{"formula": "Pd3 Pt1 Te4(10-10) surface", "sg": "P-3m1", "case": "film 10.8 angstroms in thickness", "xc": "DFT-PBEsol", "workfunction [eV]": 4.7}
{"formula": "C1 N1 Nb1 Ta1(11-20) surface", "sg": "R-3m", "case": "film 6.3 angstroms in thickness", "xc": "DFT-PBEsol", "density of states within about 0.2 eV of the Fermi energy [states/eV per atom]": 0.557}
{"formula": "Ge4 Sc1 Ta1(110) surface", "sg": "F222", "case": "film 6.7 angstroms in thickness", "xc": "DFT-PBE", "density of states within about 0.2 eV of the Fermi energy [states/eV per atom]": 0.451}
{"formula": "RbAuIBr2", "sg": "P-1", "case": "neutral Rb interstitial, 30-atom cell, from the pure elements", "xc": "DFT-PBE", "remark": "doubtful: it includes the strain energy of another functional's geometry", "formation enthalpy [eV]": -1.8}
{"formula": "BiInSb2Te6", "sg": "Cm", "case": "sheet, 2 layers", "xc": "DFT (LDA)", "remark": "doubtful", "ionization energy [eV]": 5.2}
{"formula": "SnSeS", "sg": "Imma", "case": "(110) surface, 5.4 Å film", "xc": "HSE06@PBE", "theoretical energy band gap [eV]": 1.7, "experimental value": "SnSeS (alloy, P-3m1): band gap 1.59 eV (nanostructure, diffuse reflectance)"}
{"formula": "Bi1 Sb1 Te3", "sg": "P2/m", "case": "two-dimensional crystal, 1 layer thick", "xc": "r2SCAN+D3(BJ)", "me* [m_0]": 0.11}
{"formula": "Hf3 P2 S3", "sg": "P-62m", "xc": "PET-OMat-S (machine-learned potential)", "volume [Å³ per atom]": 20}